Simulation summary

SbTe (space group P-3m1), Cr substituting for Sb (site 3 of 3), 1 in 18 by r2SCAN50 -> calculated widest DOS gap near the Fermi level E$_{F}$ 1.232 eV, calculated energy gap between occupied and unoccupied states 1.232 eV, net spin magnetisation per cell 3 μB, largest on-site spin moment 4.066 μB
Ac$_{2}$FeN$_{3}$ (space group Immm, #71), phosphorus replacing nitrogen (P$_{N}$) (next to 2 Fe), 1/18 substitution by r²SCAN (remark: doubtful: the moment doesn't fit the electron count, so bands are partly filled on this k-mesh) -> calculated widest DOS gap near the Fermi level E$_{F}$ 0.330 eV, calculated energy gap between occupied and unoccupied states 0.000 eV
CdFeC$_{2}$O$_{6}$ (space group R-3, #148), boron replacing carbon (B$_{C}$), 1/8 substitution by rSCAN (remark: doubtful) -> calculated widest DOS gap near the Fermi level E$_{F}$ 1.497 eV
Al4PAsSb2 (space group I-4), Cd substituting for Al, 1 in 16 by PBEsol -> calculated widest DOS gap near the Fermi level E$_{F}$ 0.965 eV, calculated energy gap between occupied and unoccupied states 0.000 eV
BaGaBO3F2 (space group P63/m), Sr substituting for Ba, 1 in 6 by DD-r2SCANH -> calculated widest DOS gap near the Fermi level E$_{F}$ 9.387 eV, calculated energy gap between occupied and unoccupied states 9.387 eV
Ba2ZrTiO6 (space group P4mm), Nb substituting for Zr, 1 in 4 by HSE06 -> calculated widest DOS gap near the Fermi level E$_{F}$ 3.656 eV, calculated energy gap between occupied and unoccupied states 0.000 eV; vs experimental value: undoped Ba2ZrTiO6 (alloy, Pm-3m): band gap 3.3 eV (diffuse reflectance)
La$_{3}$NTe$_{3}$ (space group C2/m, #12), phosphorus replacing tellurium (P$_{Te}$) (next to 5 La and 1 Te), with 8.33% phosphorus by HSE06 -> calculated widest DOS gap near the Fermi level E$_{F}$ 1.114 eV, calculated energy gap between occupied and unoccupied states 1.114 eV, net spin magnetisation per cell 1 μB, largest on-site spin moment 0.387 μB
BaAs$_{2}$O$_{6}$ (space group C2/c, #15) by HSE06 -> calculated widest DOS gap near the Fermi level E$_{F}$ 5.130 eV, calculated energy gap between occupied and unoccupied states 5.130 eV
InGa$_{5}$P$_{2}$As$_{4}$ (space group Cm, #8), neutral indium-on-arsenic antisite (In$_{As}$) (site 1 of 4), calculated in a cell of 36 atoms by HSE06 -> calculated widest DOS gap near the Fermi level E$_{F}$ 0.522 eV, calculated energy gap between occupied and unoccupied states 0.000 eV
Cd$_{5}$Zn$_{3}$S$_{8}$ (space group P3m1, #156), indium replacing cadmium (In$_{Cd}$) (site 2 of 5), 1/15 substitution by HSE06 -> calculated widest DOS gap near the Fermi level E$_{F}$ 1.792 eV, calculated energy gap between occupied and unoccupied states 0.000 eV
Sc2Ga3Al3N8 (space group Pm) by sX-LDA -> calculated widest DOS gap near the Fermi level E$_{F}$ 3.683 eV, calculated energy gap between occupied and unoccupied states 3.683 eV
NaBaIrH$_{6}$ (space group F-43m, #216), cadmium replacing iridium (Cd$_{Ir}$), 1/4 substitution by PBEsol+SOC -> calculated widest DOS gap near the Fermi level E$_{F}$ 1.754 eV, calculated energy gap between occupied and unoccupied states 0.000 eV
orthorhombic AgC₄N₃ (space group Ima2), Be substituting for Ag, 1 in every 4 substituted by DD-r2SCANH -> calculated widest DOS gap near the Fermi level E$_{F}$ 2.878 eV, calculated energy gap between occupied and unoccupied states 2.043 eV, net spin magnetisation per cell 1 μB, largest on-site spin moment 0.101 μB
LiLuNiSn (space group F-43m), Y substituting for Lu, 1 in 8 by HSE06 -> calculated widest DOS gap near the Fermi level E$_{F}$ 0.508 eV, calculated energy gap between occupied and unoccupied states 0.508 eV
triclinic Ag$_{2}$Mo$_{2}$O$_{7}$ by r2SCAN+rVV10 -> calculated widest DOS gap near the Fermi level E$_{F}$ 1.729 eV, calculated energy gap between occupied and unoccupied states 1.729 eV; vs experimental value: band gap 2.63 eV (diffuse reflectance)
Mg2CdHgTe4 (space group Amm2), Bi substituting for Te (next to 1 Cd, 1 Hg and 2 Mg), 1 in 16 by rVV10 -> calculated widest DOS gap near the Fermi level E$_{F}$ 0.417 eV, calculated energy gap between occupied and unoccupied states 0.000 eV
YSc$_{2}$In$_{3}$N$_{6}$ (space group Pmmm, #47), arsenic replacing nitrogen (As$_{N}$) (next to 4 In and 2 Sc), 1/24 substitution by revPBE0 -> calculated widest DOS gap near the Fermi level E$_{F}$ 1.276 eV, calculated energy gap between occupied and unoccupied states 1.276 eV
Y3Sc2InN6 (space group P4mm) by HSE06 -> calculated widest DOS gap near the Fermi level E$_{F}$ 1.253 eV, calculated energy gap between occupied and unoccupied states 1.253 eV
RbKFe$_{2}$Se$_{4}$ (space group C2, #5), antimony replacing selenium (Sb$_{Se}$) (5-fold site), 1/16 substitution by B1WC (remark: doubtful) -> calculated widest DOS gap near the Fermi level E$_{F}$ 0.928 eV
β-SrCN$_{2}$, germanium replacing nitrogen (Ge$_{N}$), 1/16 substitution by HSE06 -> calculated widest DOS gap near the Fermi level E$_{F}$ 2.233 eV, calculated energy gap between occupied and unoccupied states 0.000 eV, net spin magnetisation per cell 1 μB, largest on-site spin moment 0.316 μB
GeS$_{2}$ (space group I-42d, #122), lithium replacing germanium (Li$_{Ge}$), 1/10 substitution by HSE06 -> calculated widest DOS gap near the Fermi level E$_{F}$ 2.415 eV, calculated energy gap between occupied and unoccupied states 0.000 eV, net spin magnetisation per cell 3 μB, largest on-site spin moment 0.385 μB; vs experimental value: undoped GeS2 (amorphous, glass): optical gap 3.2 eV (approximate)
La$_{5}$LuO$_{9}$ (space group P3m1, #156) by PBEsol -> calculated widest DOS gap near the Fermi level E$_{F}$ 3.672 eV, calculated energy gap between occupied and unoccupied states 3.672 eV
chalcopyrite ZnSnP$_{2}$ (space group I-42d, #122), cobalt replacing zinc (Co$_{Zn}$), with 12.5% cobalt by r²SCAN -> calculated widest DOS gap near the Fermi level E$_{F}$ 0.535 eV, calculated energy gap between occupied and unoccupied states 0.535 eV; vs experimental value: undoped ZnSnP2 (chalcopyrite, I-42d): band gap 1.66 eV (at Γ)
Ag$_{8}$Te$_{23}$SI$_{8}$ (space group P1, #1) by SOGGA -> calculated widest DOS gap near the Fermi level E$_{F}$ 1.059 eV, calculated energy gap between occupied and unoccupied states 1.059 eV
In$_{3}$AlAs$_{4}$ (space group P3m1, #156), neutral indium-on-aluminum antisite (In$_{Al}$), calculated in a cell of 32 atoms by TASK -> calculated widest DOS gap near the Fermi level E$_{F}$ 1.105 eV, calculated energy gap between occupied and unoccupied states 1.105 eV
Ca$_{5}$Ge$_{3}$O$_{11}$ (space group P-1, #2), sulfur replacing oxygen (S$_{O}$) (site 4 of 11), 1/22 substitution by PBE0 -> calculated widest DOS gap near the Fermi level E$_{F}$ 5.768 eV, calculated energy gap between occupied and unoccupied states 5.768 eV
Cs$_{3}$Li$_{3}$As$_{2}$ (space group R-3m, #166), neutral vacant lithium site (Va$_{Li}$), calculated in a cell of 32 atoms by DSH (remark: doubtful) -> calculated widest DOS gap near the Fermi level E$_{F}$ 1.091 eV, calculated energy gap between occupied and unoccupied states 1.091 eV
CaOCl, sheet by HISS -> calculated widest DOS gap near the Fermi level E$_{F}$ 6.350 eV, calculated energy gap between occupied and unoccupied states 6.350 eV
Zn$_{8}$SSe$_{7}$ (space group R3m, #160) by HISS -> calculated widest DOS gap near the Fermi level E$_{F}$ 2.885 eV, calculated energy gap between occupied and unoccupied states 2.885 eV
SnGe$_{2}$Si$_{3}$N$_{8}$ (space group Pm, #6), indium replacing germanium (In$_{Ge}$) (site 1 of 2), 1/4 substitution by HSE06 -> calculated widest DOS gap near the Fermi level E$_{F}$ 2.368 eV, calculated energy gap between occupied and unoccupied states 0.526 eV, net spin magnetisation per cell 1 μB, largest on-site spin moment 0.481 μB
kesterite Cu$_{2}$ZnSnSe$_{4}$, cadmium replacing copper (Cd$_{Cu}$) (site 1 of 2), with 25% cadmium by HSE06 -> calculated widest DOS gap near the Fermi level E$_{F}$ 0.443 eV, calculated energy gap between occupied and unoccupied states 0.000 eV; vs experimental value: undoped Cu2ZnSnSe4 (tetragonal (kesterite or stannite), I-4): band gap 0.95 eV (300 K, spectroscopic ellipsometry)
LiNbO3-type ZnGeO3 (space group R3c), Rh substituting for Zn, 1 in 8 by r²SCAN -> calculated widest DOS gap near the Fermi level E$_{F}$ 1.310 eV, calculated energy gap between occupied and unoccupied states 0.000 eV